Simulation summary

RbNpN2 [C2/m] was studied in DFT-r2SCAN, where its average volume per atom equals 18.6 Å³ per atom.
monoclinic KTl₂ReF₈ [P2/m] was studied in DFT-r2SCAN, where its average volume per atom equals 20.6 Å³ per atom.
trigonal GdYCu₂O₄ [P3̄m1] was studied in DFT-r2SCAN, where its average volume per atom equals 15.7 Å³ per atom.
monoclinic Mo₃Rh₆Pt [P2₁/m] was studied in DFT-r2SCAN, where its average volume per atom equals 14.3 Å³ per atom.
Within r2SCAN+rVV10, monoclinic CsHg₂Br₅ [P2₁/m] is found to have an average volume per atom of 33.7 Å³ per atom. As measured, it has a volume of 35.19 Å³/atom (diffraction).
Within r2SCAN+U, rhombohedral NaV(SO₄)₂ [R3̄] is found to have an average volume per atom of 11.9 Å³ per atom. Experiment gives NaV(SO4)2 (C2/m) a volume of 12.30 Å³/atom (293 K, diffraction).
Within DFT-r2SCAN, cubic Rh₂AuIn [Fm3̄m] is found to have an average volume per atom of 16.1 Å³ per atom.
Within DFT-r2SCAN, monoclinic Pb(OH)₂ (lead(II) hydroxide) [Cm] is found to have an average volume per atom of 12.3 Å³ per atom.